Relaxed structures from a DFT study of Ba on Ga's site in GaP (F-43m)

They can include metastable forms and reference structures, such as a clean host or a free molecule. Learned potentials proposed many of the starting structures, and made any amorphous part.

A periodic cell (BaGa26P27, charge -1), relaxed in r2SCAN:
54
Lattice="-8.178 0 8.178 0 8.178 8.178 -8.178 8.178 0" pbc="T T T"
Ga -2.733 0.118 2.744
Ga -5.44 2.783 2.728
Ga -8.189 5.377 2.862
P -4.089 4.167 4.082
P -6.828 6.868 4.072
P -9.519 9.631 4.074
Ga -5.43 0.123 5.441
Ga -2.73 2.794 5.438
Ga -10.923 5.504 5.428
Ga -8.197 8.236 5.439
Ga -8.218 2.707 5.531
Ga -5.477 5.51 5.458
P -6.824 4.127 6.818
P -9.546 6.863 6.805
P -4.089 6.862 6.815
P -12.274 9.633 6.83
P -6.805 9.581 6.806
P -9.533 12.325 6.811
Ga -10.826 2.715 8.13
Ga -5.516 2.735 8.216
Ga -13.498 5.394 8.16
Ga -2.854 5.393 8.174
Ga -8.173 5.508 8.177
Ga -10.912 8.236 8.155
Ga -5.44 8.231 8.194
Ga -8.178 10.933 8.172
Ba -8.181 15.462 8.255
P -9.532 4.127 9.528
P -12.277 6.87 9.526
P -15.034 9.565 9.494
P -9.546 9.583 9.547
P -4.072 9.62 9.523
P -12.347 12.233 9.539
P -6.813 12.319 9.533
P -6.8 6.86 9.552
P -10.139 14.457 10.131
Ga -8.131 2.738 10.838
Ga -10.888 5.513 10.875
Ga -8.156 8.233 10.91
Ga -13.662 8.285 10.868
Ga -10.924 10.946 10.92
Ga -13.592 13.695 10.938
P -14.992 12.242 12.189
P -9.536 6.868 12.263
P -12.268 9.548 12.265
P -6.825 9.621 12.278
P -12.257 15.14 12.281
P -9.537 12.214 12.36
Ga -8.172 5.41 13.502
Ga -13.613 10.948 13.608
Ga -10.878 8.273 13.654
P -14.474 14.539 14.466
P -9.493 9.521 15.042
P -12.179 12.223 14.995

A periodic cell (BaGa26P27, charge +1), relaxed in r2SCAN with forces of up to 0.14 eV/Å left:
54
Lattice="-8.178 0 8.178 0 8.178 8.178 -8.178 8.178 0" pbc="T T T"
Ga -2.771 0.478 2.747
Ga -5.5 2.914 2.688
Ga -8.277 5.389 2.986
P -4.089 4.197 4.077
P -6.845 6.873 4.091
P -9.494 9.711 4.164
Ga -5.236 0.153 5.224
Ga -8.135 2.599 5.538
Ga -2.701 2.911 5.486
Ga -5.482 5.5 5.457
Ga -8.204 8.211 5.466
P -6.811 4.079 6.795
P -9.537 6.804 6.797
P -4.113 6.872 6.824
P -12.186 9.593 6.755
P -6.848 9.594 6.826
P -9.519 12.455 6.886
Ga -5.554 2.599 8.119
Ga -10.826 2.721 8.113
Ga -13.495 5.477 8.091
Ga -10.883 8.195 8.143
Ga -8.172 5.442 8.162
Ga -5.489 8.214 8.18
Ga -8.204 10.97 8.186
Ga -3.006 5.391 8.259
Ba -8.333 15.281 8.317
P -9.549 4.111 9.525
P -6.807 6.807 9.527
P -12.265 6.873 9.517
P -15.093 9.479 9.455
P -9.531 9.556 9.521
P -4.188 9.713 9.475
P -12.383 12.072 9.513
P -6.899 12.451 9.505
P -10.355 14.691 10.342
Ga -8.14 2.724 10.801
Ga -5.509 5.34 10.826
Ga -13.682 8.261 10.843
Ga -10.887 5.52 10.871
Ga -8.153 8.196 10.873
Ga -10.931 10.838 10.915
P -12.03 14.774 12.018
P -9.53 6.871 12.249
P -6.765 9.593 12.175
P -15.004 12.194 12.215
P -12.291 9.492 12.271
P -9.528 12.072 12.369
Ga -8.101 5.478 13.478
Ga -13.629 10.884 13.606
Ga -10.868 8.256 13.658
Ga -10.84 13.517 13.675
P -14.517 14.87 14.505
P -12.239 12.195 14.983
P -9.479 9.476 15.069

A periodic cell (BaGa26P27, atomic moments summing to 0.6 μB), relaxed in r2SCAN with forces of up to 0.14 eV/Å left:
54
Lattice="-8.178 0 8.178 0 8.178 8.178 -8.178 8.178 0" pbc="T T T"
Ga -5.468 2.818 2.711
Ga -2.792 0.178 2.775
Ga -8.216 5.386 2.884
P -4.098 4.169 4.078
P -6.838 6.865 4.076
P -9.54 9.63 4.101
Ga -5.4 0.175 5.385
Ga -8.211 8.217 5.444
Ga -8.212 2.689 5.527
Ga -2.725 2.828 5.452
Ga -5.484 5.503 5.454
P -6.83 4.112 6.806
P -9.556 6.837 6.8
P -4.104 6.86 6.815
P -12.254 9.63 6.815
P -6.828 9.572 6.806
P -9.525 12.368 6.832
Ga -10.831 2.693 8.142
Ga -13.477 5.389 8.14
Ga -10.912 8.217 8.146
Ga -5.537 2.708 8.193
Ga -2.896 5.398 8.198
Ga -8.189 5.474 8.166
Ga -5.471 8.212 8.185
Ga -8.191 10.936 8.166
Ba -8.171 15.4 8.202
P -9.55 4.113 9.527
P -6.818 6.83 9.537
P -12.28 6.865 9.519
P -15.057 9.535 9.475
P -9.549 9.571 9.53
P -4.122 9.621 9.519
P -12.353 12.193 9.538
P -6.846 12.356 9.511
P -10.104 14.603 10.088
Ga -8.162 2.71 10.819
Ga -10.9 5.505 10.873
Ga -5.46 5.457 10.897
Ga -8.169 8.211 10.885
Ga -13.677 8.275 10.857
Ga -10.928 10.902 10.913
P -6.836 9.619 12.235
P -14.998 12.197 12.184
P -9.541 6.862 12.255
P -12.274 9.52 12.262
P -9.55 12.184 12.344
P -12.268 15.029 12.262
Ga -8.159 5.402 13.464
Ga -13.622 10.904 13.607
Ga -10.908 13.629 13.626
Ga -10.877 8.262 13.659
P -14.459 14.616 14.442
P -9.49 9.507 15.048
P -12.193 12.187 14.984

A periodic cell (BaGa26P27, charge -1), relaxed in r2SCAN with forces of up to 0.13 eV/Å left:
54
Lattice="-8.178 0 8.178 0 8.178 8.178 -8.178 8.178 0" pbc="T T T"
Ga -2.733 0.057 2.734
Ga -5.432 2.752 2.685
P -4.064 4.123 4.042
P -6.813 6.823 4.036
P -9.494 9.583 4.04
Ga -5.389 0.054 5.381
Ga -2.698 2.76 5.405
Ga -5.443 5.467 5.419
Ga -8.168 8.194 5.411
P -6.798 4.09 6.78
P -9.523 6.825 6.779
P -4.056 6.817 6.786
P -6.781 9.541 6.779
P -12.244 9.582 6.773
P -9.49 12.298 6.771
Ga -2.818 5.337 8.144
Ga -8.152 5.463 8.146
Ga -10.889 8.206 8.127
Ga -8.152 10.909 8.142
Ga -5.477 2.697 8.155
Ga -5.418 8.181 8.157
Ba -8.349 15.574 8.504
P -9.52 4.103 9.504
P -12.261 6.841 9.488
P -6.782 6.818 9.519
P -14.967 9.599 9.516
P -9.518 9.551 9.512
P -4.058 9.571 9.497
P -12.318 12.174 9.498
P -6.795 12.302 9.488
P -10.255 14.286 10.233
Ga -8.114 2.741 10.835
Ga -10.879 5.492 10.846
Ga -13.629 8.246 10.848
Ga -8.143 8.193 10.878
Ga -10.906 10.889 10.895
Ga -13.583 13.633 10.887
Ga -8.185 13.482 11.026
P -9.514 6.829 12.235
P -6.792 9.573 12.238
P -14.967 12.24 12.195
P -12.249 9.507 12.252
P -12.25 15.052 12.258
P -9.522 12.144 12.35
Ga -8.109 5.434 13.519
Ga -10.848 8.229 13.626
Ga -13.596 10.912 13.585
Ga -10.897 13.627 13.598
Ga -8.178 10.829 13.686
P -14.709 14.805 14.682
P -9.505 9.517 15.013
P -12.201 12.223 14.969
Ga -10.836 10.887 16.288
Ga -13.538 13.607 16.263

A periodic cell (BaGa26P27, charge -1), relaxed in r2SCAN with forces of up to 0.13 eV/Å left:
54
Lattice="-8.178 0 8.178 0 8.178 8.178 -8.178 8.178 0" pbc="T T T"
Ba -7.942 8.007 0.825
P -4.123 4.099 4.049
P -9.577 9.542 4.042
P -6.844 6.816 4.062
Ga -2.764 2.73 5.412
Ga -5.468 5.457 5.44
Ga -8.214 8.189 5.428
P -12.315 9.516 6.736
P -9.552 12.284 6.747
P -6.849 4.082 6.774
P -9.579 6.807 6.778
P -4.094 6.83 6.788
P -6.838 9.552 6.782
Ga -5.466 2.716 8.092
Ga -2.773 5.406 8.099
Ga -8.202 5.454 8.149
Ga -10.946 8.192 8.132
Ga -5.476 8.178 8.149
Ga -8.223 10.916 8.135
P -12.283 12.224 9.419
P -9.586 4.114 9.52
P -12.311 6.836 9.517
P -6.833 6.807 9.513
P -9.571 9.538 9.503
P -4.128 9.567 9.505
P -6.859 12.294 9.499
P -10.057 14.525 9.973
P -14.435 10.142 10.103
Ga -5.449 5.401 10.84
Ga -8.223 2.821 10.939
Ga -10.927 5.493 10.887
Ga -8.205 8.18 10.876
Ga -2.848 8.194 10.922
Ga -10.944 10.908 10.868
Ga -5.507 10.914 10.869
Ga -13.502 8.215 11.03
Ga -8.242 13.503 10.996
P -6.859 9.549 12.246
P -12.345 14.999 12.25
P -9.559 6.837 12.267
P -9.567 12.168 12.331
P -15.026 12.31 12.276
P -12.176 9.545 12.366
Ga -8.165 5.482 13.604
Ga -5.511 8.14 13.572
Ga -13.644 10.931 13.603
Ga -10.956 13.625 13.588
Ga -10.821 8.228 13.718
Ga -8.246 10.827 13.683
P -14.975 14.974 14.881
P -12.282 12.269 14.995
P -9.495 9.52 15.102
Ga -10.906 10.899 16.295
Ga -13.664 13.654 16.267

A periodic cell (BaGa63P64, charge -1), relaxed in r2SCAN:
128
Lattice="-10.904 0 10.904 0 10.904 10.904 -10.904 10.904 0" pbc="T T T"
Ga -5.404 5.401 0.004
Ga -8.176 5.452 2.727
Ga -2.77 0.037 2.776
Ga -10.91 8.07 2.848
P -4.087 4.087 4.089
P -6.814 6.816 4.089
P -9.537 9.551 4.078
P -12.252 12.285 4.085
Ga -8.182 8.181 5.449
Ga -10.909 10.903 5.448
Ga -10.904 16.309 5.412
Ga -10.899 5.395 5.504
Ga -5.451 5.447 5.453
Ga -5.447 10.893 5.457
Ga -13.628 13.627 5.455
P -6.814 4.087 6.817
P -9.538 6.812 6.816
P -4.087 6.815 6.816
P -12.266 9.537 6.815
P -6.818 9.535 6.82
P -14.993 12.267 6.814
P -9.54 12.264 6.814
P -12.268 14.987 6.817
Ga -8.125 0.037 8.131
Ga -8.179 5.454 8.18
Ga -2.725 5.452 8.178
Ga -10.904 8.174 8.178
Ga -5.448 8.179 8.184
Ga -13.632 10.902 8.175
Ga -8.178 10.904 8.183
Ga -16.349 13.628 8.178
Ga -10.904 13.625 8.18
P -9.537 4.091 9.538
P -12.266 6.811 9.54
P -6.815 6.811 9.541
P -14.991 9.537 9.542
P -9.539 9.536 9.543
P -4.079 9.548 9.54
P -17.717 12.283 9.549
P -12.266 12.259 9.542
P -6.809 12.263 9.544
P -14.99 14.988 9.539
P -9.538 14.988 9.541
P -12.259 17.727 9.544
Ga -10.902 5.447 10.904
Ga -18.97 8.085 10.891
Ga -2.838 8.078 10.909
Ga -13.629 8.174 10.904
Ga -8.175 8.174 10.908
Ga -16.358 10.903 10.899
Ga -10.903 10.899 10.906
Ga -5.444 10.902 10.913
Ga -19.086 13.642 10.924
Ga -13.628 13.626 10.903
Ga -8.177 13.625 10.907
Ga -16.401 16.304 10.903
Ga -10.903 16.35 10.905
Ba -10.924 21.085 11.003
P -12.268 4.092 12.269
P -14.991 6.812 12.27
P -9.537 6.81 12.27
P -17.727 9.549 12.269
P -12.265 9.536 12.269
P -6.811 9.536 12.271
P -14.993 12.264 12.268
P -9.539 12.26 12.269
P -4.081 12.283 12.259
P -20.388 12.363 12.318
P -17.729 14.98 12.274
P -12.266 14.988 12.27
P -6.814 14.986 12.271
P -15.074 17.627 12.26
P -9.542 17.725 12.262
P -12.831 19.884 12.833
Ga -13.627 5.454 13.628
Ga -16.358 8.181 13.626
Ga -10.9 8.173 13.632
Ga -13.626 10.905 13.63
Ga -8.172 10.902 13.635
Ga -19.077 10.972 13.63
Ga -21.779 13.646 13.622
Ga -16.358 13.626 13.634
Ga -10.902 13.625 13.631
Ga -5.452 13.626 13.631
Ga -19.075 16.356 13.636
Ga -13.634 16.351 13.637
Ga -16.342 19.081 13.638
P -12.266 6.811 14.993
P -14.987 9.535 14.991
P -9.537 9.536 14.996
P -17.695 12.26 15.017
P -12.264 12.263 14.999
P -6.811 12.266 14.997
P -20.436 14.985 14.986
P -14.993 14.982 14.997
P -9.536 14.987 14.993
P -17.713 17.721 14.998
P -15.023 20.473 15.03
P -12.258 17.623 15.084
Ga -13.634 19.08 16.349
Ga -13.623 8.179 16.359
Ga -10.895 10.902 16.363
Ga -19.077 13.627 16.354
Ga -13.632 13.625 16.364
Ga -8.175 13.627 16.352
Ga -16.353 16.354 16.358
Ga -19.075 19.081 16.367
Ga -16.356 21.801 16.361
P -20.449 17.635 17.645
P -12.266 9.546 17.727
P -15.004 12.255 17.708
P -9.544 12.28 17.722
P -17.714 14.983 17.719
P -12.27 14.972 17.739
P -14.992 17.719 17.72
P -17.687 20.466 17.693
Ga -10.892 8.09 18.977
Ga -13.618 10.961 19.09
Ga -16.348 13.625 19.08
Ga -10.925 13.627 19.098
Ga -19.075 16.351 19.078
Ga -13.632 16.352 19.08
Ga -16.361 19.08 19.079
P -19.98 19.993 19.98
P -12.295 12.328 20.413
P -14.976 14.977 20.441
P -17.636 17.632 20.453
Ga -13.611 13.631 21.78

A periodic cell (BaGa63P64, charge +1), relaxed in r2SCAN with forces of up to 0.11 eV/Å left:
128
Lattice="-10.904 0 10.904 0 10.904 10.904 -10.904 10.904 0" pbc="T T T"
Ga -5.498 2.838 2.717
Ga -8.217 5.534 2.721
Ga -2.763 0.441 2.755
Ga -10.998 8.078 3.002
P -4.092 4.141 4.087
P -6.825 6.855 4.086
P -9.561 9.574 4.096
P -12.209 12.408 4.161
Ga -5.358 0.03 5.356
Ga -8.139 2.733 5.419
Ga -8.183 13.624 5.449
Ga -2.722 2.837 5.491
Ga -10.855 5.33 5.533
Ga -5.459 5.492 5.453
Ga -13.588 8.073 5.523
Ga -8.191 8.191 5.462
Ga -10.915 10.916 5.474
Ga -5.456 10.897 5.453
P -6.8 4.098 6.798
P -9.538 6.801 6.815
P -4.09 6.854 6.821
P -12.266 9.527 6.815
P -6.828 9.552 6.825
P -14.942 12.266 6.771
P -9.556 12.286 6.83
P -12.259 15.068 6.863
Ga -7.999 0.097 7.997
Ga -5.421 2.733 8.137
Ga -13.606 5.426 8.183
Ga -8.178 5.442 8.177
Ga -2.726 5.534 8.214
Ga -16.335 8.17 8.176
Ga -10.897 8.166 8.181
Ga -5.464 8.191 8.188
Ga -13.622 10.898 8.176
Ga -8.189 10.916 8.186
Ga -5.451 13.625 8.18
Ga -10.916 13.654 8.195
Ga -8.179 16.345 8.176
P -9.536 4.077 9.534
P -12.263 6.811 9.538
P -6.816 6.801 9.536
P -14.987 9.54 9.534
P -9.541 9.537 9.54
P -17.677 12.293 9.513
P -12.266 12.266 9.539
P -14.968 14.987 9.512
P -4.099 9.575 9.558
P -6.834 12.287 9.553
P -9.563 15.029 9.559
P -12.271 17.841 9.623
Ga -13.581 2.759 10.827
Ga -18.991 8.169 10.843
Ga -5.536 5.329 10.854
Ga -16.327 5.444 10.897
Ga -10.896 5.446 10.895
Ga -13.625 8.177 10.899
Ga -8.183 8.165 10.896
Ga -16.352 10.907 10.889
Ga -10.904 10.9 10.902
Ga -5.478 10.917 10.91
Ga -19.127 13.577 10.901
Ga -13.633 13.622 10.901
Ga -8.199 13.655 10.912
Ga -10.931 16.39 10.927
Ga -3.006 8.079 10.996
Ba -11.116 20.812 11.114
P -20.484 12.254 12.233
P -4.168 12.41 12.204
P -12.263 4.1 12.26
P -14.995 6.827 12.261
P -9.54 6.811 12.262
P -12.265 9.54 12.264
P -6.816 9.527 12.264
P -17.728 9.565 12.26
P -14.995 12.262 12.263
P -9.541 12.266 12.264
P -17.761 14.926 12.255
P -12.267 14.983 12.266
P -6.867 15.07 12.254
P -15.127 17.522 12.282
P -9.625 17.839 12.268
P -13.108 20.094 13.107
Ga -10.831 2.758 13.578
Ga -8.186 5.426 13.605
Ga -13.616 5.477 13.613
Ga -5.525 8.073 13.585
Ga -16.358 8.2 13.616
Ga -10.901 8.177 13.623
Ga -13.629 10.904 13.627
Ga -8.178 10.898 13.619
Ga -19.108 10.975 13.596
Ga -16.383 13.597 13.629
Ga -10.902 13.622 13.631
Ga -13.657 16.267 13.656
P -14.791 20.24 14.789
P -6.774 12.266 14.94
P -12.264 6.826 14.993
P -14.993 9.545 14.99
P -9.536 9.541 14.985
P -17.728 12.244 15.01
P -12.265 12.263 14.993
P -15.018 14.934 15.015
P -20.435 14.995 14.991
P -9.514 14.987 14.967
P -17.743 17.676 15
P -12.284 17.523 15.126
Ga -10.901 5.441 16.325
Ga -8.179 8.17 16.333
Ga -10.891 10.907 16.35
Ga -13.62 8.199 16.355
Ga -13.631 13.598 16.38
Ga -16.364 16.326 16.36
P -17.582 20.418 17.58
P -12.264 9.566 17.724
P -15.013 12.245 17.725
P -9.515 12.293 17.675
P -17.728 14.975 17.725
P -20.435 17.67 17.673
P -15.003 17.675 17.741
P -12.256 14.926 17.758
Ga -10.847 8.17 18.985
Ga -13.599 10.976 19.105
Ga -10.902 13.578 19.125
P -20.054 20.299 20.05
P -14.994 14.996 20.432
P -17.677 17.671 20.431
P -12.236 12.255 20.481

A periodic cell (BaGa63P64, atomic moments summing to 0.6 μB), relaxed in r2SCAN:
128
Lattice="-10.904 0 10.904 0 10.904 10.904 -10.904 10.904 0" pbc="T T T"
Ga -5.403 5.4 0.009
Ga -5.464 2.74 2.731
Ga -8.182 5.47 2.723
Ga -2.821 0.103 2.821
Ga -10.928 8.081 2.873
P -4.089 4.095 4.09
P -6.816 6.823 4.088
P -9.546 9.554 4.084
P -12.255 12.3 4.104
Ga -8.174 2.739 5.441
Ga -0.009 5.403 5.407
Ga -8.176 13.621 5.444
Ga -5.451 0.008 5.453
Ga -2.73 2.74 5.465
Ga -10.895 5.399 5.502
Ga -5.452 5.455 5.453
Ga -13.635 8.171 5.465
Ga -8.184 8.181 5.451
Ga -10.912 10.906 5.455
Ga -5.451 10.893 5.453
P -6.814 4.095 6.815
P -9.542 6.814 6.817
P -4.087 6.823 6.817
P -12.268 9.538 6.817
P -6.819 9.537 6.819
P -14.991 12.27 6.816
P -9.542 12.267 6.816
P -12.268 14.999 6.827
Ga -8.083 0.102 8.083
Ga -10.93 2.722 8.206
Ga -5.438 2.741 8.174
Ga -13.627 5.444 8.181
Ga -8.181 5.455 8.181
Ga -2.721 5.472 8.184
Ga -16.344 8.171 8.174
Ga -10.905 8.176 8.181
Ga -5.452 8.181 8.184
Ga -13.631 10.904 8.177
Ga -8.181 10.904 8.181
Ga -10.906 13.627 8.181
Ga -5.443 13.621 8.177
Ga -8.169 16.332 8.169
P -9.539 4.092 9.539
P -12.267 6.812 9.541
P -6.817 6.814 9.542
P -14.992 9.538 9.54
P -9.541 9.539 9.542
P -4.086 9.555 9.544
P -12.267 12.263 9.541
P -6.816 12.267 9.542
P -14.98 15 9.54
P -9.543 14.994 9.543
P -17.703 12.3 9.552
P -12.25 17.761 9.558
Ga -13.603 2.724 10.878
Ga -8.2 2.73 10.929
Ga -10.904 5.448 10.904
Ga -5.498 5.402 10.896
Ga -18.937 8.083 10.88
Ga -2.87 8.088 10.925
Ga -13.627 8.176 10.903
Ga -8.181 8.176 10.906
Ga -16.353 10.906 10.896
Ga -10.904 10.901 10.905
Ga -5.457 10.906 10.913
Ga -13.627 13.627 10.902
Ga -8.18 13.627 10.906
Ga -10.904 16.358 10.904
Ba -10.891 20.955 10.926
P -12.269 4.092 12.269
P -14.991 6.814 12.267
P -9.54 6.812 12.268
P -12.266 9.539 12.267
P -6.816 9.538 12.27
P -17.724 9.554 12.263
P -20.434 12.317 12.276
P -14.992 12.267 12.266
P -9.54 12.263 12.268
P -4.104 12.299 12.256
P -17.731 14.976 12.272
P -12.266 14.994 12.266
P -6.826 14.999 12.269
P -15.076 17.627 12.28
P -9.556 17.758 12.252
P -12.793 20.022 12.793
Ga -10.878 2.73 13.607
Ga -8.18 5.446 13.628
Ga -13.627 5.455 13.627
Ga -16.357 8.181 13.625
Ga -10.902 8.176 13.628
Ga -5.463 8.172 13.636
Ga -13.627 10.904 13.627
Ga -8.176 10.904 13.632
Ga -19.098 10.97 13.613
Ga -16.364 13.62 13.632
Ga -10.903 13.627 13.628
Ga -13.64 16.331 13.64
P -12.266 6.814 14.991
P -14.989 9.537 14.989
P -9.539 9.538 14.992
P -17.707 12.25 15.005
P -12.266 12.267 14.993
P -6.815 12.27 14.993
P -20.441 14.977 14.981
P -14.998 14.972 14.999
P -9.54 14.998 14.983
P -17.719 17.708 14.994
P -15.03 20.444 15.032
P -12.281 17.622 15.081
Ga -8.173 8.172 16.346
Ga -13.624 8.181 16.357
Ga -10.896 10.906 16.352
Ga -13.632 13.62 16.366
Ga -16.356 16.347 16.357
P -20.433 17.629 17.638
P -12.265 9.556 17.722
P -15.003 12.251 17.71
P -9.552 12.298 17.704
P -17.714 14.973 17.714
P -12.27 14.972 17.736
P -14.992 17.707 17.721
P -17.68 20.444 17.682
Ga -10.883 8.091 18.941
Ga -13.612 10.968 19.101
P -19.926 20.03 19.926
P -12.271 12.302 20.444
P -14.977 14.973 20.442
P -17.633 17.624 20.432

A periodic cell (BaGa63P64, charge -1), relaxed in r2SCAN:
128
Lattice="-10.904 0 10.904 0 10.904 10.904 -10.904 10.904 0" pbc="T T T"
Ga -5.432 5.426 0.009
Ga -5.451 2.722 2.728
Ga -8.184 5.46 2.724
Ga -2.806 0.013 2.81
P -4.087 4.089 4.089
P -6.816 6.817 4.088
P -9.545 9.549 4.071
P -12.252 12.279 4.076
Ga -8.186 8.178 5.447
Ga -10.912 10.9 5.447
Ga -10.908 16.341 5.443
Ga -10.898 5.381 5.518
Ga -5.452 5.451 5.453
Ga -16.382 10.903 5.481
Ga -5.449 10.893 5.462
Ga -13.628 13.626 5.45
Ga -8.176 13.627 5.454
P -6.814 4.09 6.815
P -9.541 6.811 6.819
P -4.087 6.817 6.817
P -12.271 9.535 6.814
P -6.821 9.532 6.821
P -14.993 12.268 6.815
P -9.545 12.262 6.814
P -12.271 14.99 6.821
Ga -8.125 0.012 8.125
Ga -8.178 5.456 8.18
Ga -10.906 8.175 8.179
Ga -5.45 8.177 8.185
Ga -13.634 10.901 8.176
Ga -8.181 10.904 8.182
Ga -16.347 13.632 8.177
Ga -10.905 13.626 8.181
Ga -5.446 13.623 8.182
Ga -8.174 16.348 8.177
Ga -13.626 16.363 8.184
P -9.535 4.092 9.537
P -12.267 6.81 9.542
P -6.817 6.81 9.543
P -14.995 9.536 9.54
P -9.541 9.536 9.545
P -4.075 9.542 9.545
P -17.713 12.276 9.533
P -12.269 12.261 9.543
P -6.812 12.26 9.547
P -14.991 14.991 9.539
P -9.543 14.991 9.545
P -12.248 17.74 9.538
Ga -8.165 2.742 10.905
Ga -10.902 5.446 10.905
Ga -13.63 8.175 10.903
Ga -8.176 8.174 10.909
Ga -16.36 10.906 10.897
Ga -10.905 10.901 10.907
Ga -5.445 10.897 10.915
Ga -13.631 13.629 10.905
Ga -8.18 13.625 10.906
Ga -16.404 16.3 10.903
Ga -10.908 16.358 10.908
Ga -13.744 18.967 10.914
Ba -11.135 21.215 11.274
P -12.267 4.09 12.271
P -14.993 6.816 12.271
P -9.539 6.81 12.27
P -17.727 9.547 12.26
P -12.268 9.536 12.27
P -6.811 9.534 12.275
P -14.995 12.265 12.268
P -9.54 12.261 12.272
P -4.078 12.275 12.261
P -17.729 14.978 12.274
P -12.27 14.991 12.273
P -6.82 14.988 12.274
P -15.084 17.614 12.265
P -9.54 17.74 12.251
P -20.337 12.407 12.353
P -12.974 19.743 12.976
Ga -13.626 5.453 13.628
Ga -16.362 8.186 13.623
Ga -10.901 8.174 13.633
Ga -13.63 10.906 13.631
Ga -8.173 10.9 13.636
Ga -19.06 10.963 13.635
Ga -16.362 13.623 13.637
Ga -10.905 13.627 13.633
Ga -21.767 13.667 13.639
Ga -13.646 16.338 13.648
Ga -19.081 16.351 13.636
Ga -16.352 19.07 13.643
Ga -10.92 18.946 13.768
P -12.269 6.814 14.996
P -14.992 9.537 14.992
P -9.538 9.535 14.997
P -17.695 12.259 15.024
P -12.266 12.264 14.998
P -6.814 12.267 14.997
P -20.441 15.009 15.015
P -15.001 14.973 15.008
P -9.537 14.989 14.994
P -17.719 17.709 14.998
P -12.268 17.6 15.105
P -15.059 20.459 15.065
Ga -13.624 8.184 16.36
Ga -10.897 10.903 16.362
Ga -13.635 13.617 16.371
Ga -8.177 13.63 16.351
Ga -16.36 16.348 16.364
Ga -19.077 19.074 16.358
Ga -13.642 19.069 16.361
P -12.262 9.543 17.725
P -15.006 12.251 17.715
P -9.534 12.274 17.716
P -17.717 14.979 17.726
P -12.271 14.961 17.748
P -20.439 17.667 17.675
P -14.994 17.706 17.729
P -17.701 20.439 17.705
Ga -21.761 19.047 19.014
Ga -13.617 10.948 19.086
Ga -10.911 13.62 19.096
Ga -13.632 16.345 19.088
Ga -16.357 19.072 19.081
P -20.208 20.26 20.197
P -12.309 12.341 20.393
P -17.668 17.661 20.446
P -14.998 14.991 20.452
Ga -13.619 13.639 21.776
Ga -19.014 19.046 21.753

A periodic cell (BaGa26P27, atomic moments summing to 0.6 μB), relaxed in r2SCAN with forces of up to 0.15 eV/Å left:
54
Lattice="-8.178 0 8.178 0 8.178 8.178 -8.178 8.178 0" pbc="T T T"
Ba -8.047 8.002 0.914
P -4.077 4.077 4.038
P -6.827 6.812 4.037
P -9.508 9.494 3.996
Ga -2.702 2.699 5.371
Ga -5.439 5.443 5.397
Ga -8.175 8.169 5.44
P -12.236 9.505 6.731
P -9.519 12.236 6.749
P -6.812 4.095 6.761
P -9.537 6.803 6.799
P -4.095 6.809 6.775
P -6.81 9.527 6.801
Ga -5.395 2.738 8.018
Ga -2.783 5.357 8.037
Ga -8.161 5.447 8.161
Ga -10.897 8.184 8.16
Ga -5.454 8.154 8.167
Ga -8.188 10.89 8.161
P -9.533 4.095 9.522
P -12.264 6.819 9.523
P -6.809 6.797 9.537
P -9.535 9.528 9.535
P -4.093 9.535 9.508
P -12.271 12.213 9.517
P -6.823 12.266 9.511
P -10.074 14.426 9.939
P -14.432 10.064 9.951
Ga -8.143 2.843 10.94
Ga -10.88 5.471 10.887
Ga -2.853 8.145 10.938
Ga -8.17 8.169 10.907
Ga -10.896 10.88 10.917
Ga -5.465 10.89 10.879
Ga -13.628 13.601 10.892
Ga -13.45 8.202 11.015
Ga -8.204 13.444 11.013
P -9.527 6.814 12.279
P -6.814 9.534 12.266
P -14.986 12.305 12.326
P -12.315 14.969 12.306
P -12.162 9.53 12.385
P -9.539 12.154 12.373
Ga -5.487 8.135 13.618
Ga -13.612 10.91 13.644
Ga -10.917 13.605 13.643
Ga -16.313 13.673 13.649
Ga -10.794 8.197 13.722
Ga -8.196 10.803 13.705
P -12.253 12.249 15.027
P -14.964 14.997 14.957
P -9.464 9.491 15.102
Ga -10.863 10.876 16.309
Ga -13.636 13.646 16.292

A periodic cell (BaGa26P27, atomic moments summing to 0.6 μB), relaxed in r2SCAN with forces of up to 0.13 eV/Å left:
54
Lattice="-8.178 0 8.178 0 8.178 8.178 -8.178 8.178 0" pbc="T T T"
Ga -2.802 5.47 2.734
Ga -0.169 2.77 2.8
Ga -5.385 8.227 2.885
P -4.17 4.113 4.098
P -6.87 6.84 4.089
P -9.656 9.539 4.128
Ga -0.155 5.38 5.4
Ga -2.84 2.736 5.479
Ga -5.502 5.499 5.474
Ga -8.236 8.203 5.457
Ga -5.472 10.884 5.455
Ga -2.662 8.222 5.563
P -6.866 4.117 6.82
P -9.594 6.821 6.817
P -4.114 6.842 6.831
P -12.389 9.53 6.849
P -6.858 9.545 6.822
P -9.637 12.268 6.844
Ga -5.33 13.436 8.143
Ga -5.479 2.838 8.216
Ga -8.229 5.469 8.192
Ga -2.774 5.496 8.225
Ga -10.952 8.194 8.173
Ga -5.489 8.189 8.192
Ga -2.663 10.802 8.176
Ga -8.227 10.915 8.166
Ba -15.535 7.861 8.314
P -9.615 4.112 9.55
P -12.344 6.83 9.523
P -9.585 9.549 9.542
P -4.132 9.556 9.547
P -6.876 12.3 9.523
P -6.854 6.815 9.552
P -12.263 12.297 9.553
P -9.682 14.981 9.618
P -14.701 9.989 10.014
Ga -5.502 5.433 10.908
Ga -8.219 8.179 10.902
Ga -2.794 8.174 10.899
Ga -10.922 10.924 10.924
Ga -5.512 10.926 10.891
Ga -8.287 13.655 10.914
P -12.274 14.983 12.231
P -9.601 6.83 12.266
P -6.876 9.562 12.261
P -15.05 12.234 12.277
P -9.536 12.249 12.291
P -12.189 9.541 12.36
Ga -5.449 8.186 13.517
Ga -10.918 13.614 13.614
Ga -8.249 10.882 13.685
P -14.56 14.41 14.419
P -12.167 12.138 14.987
P -9.445 9.487 15.087
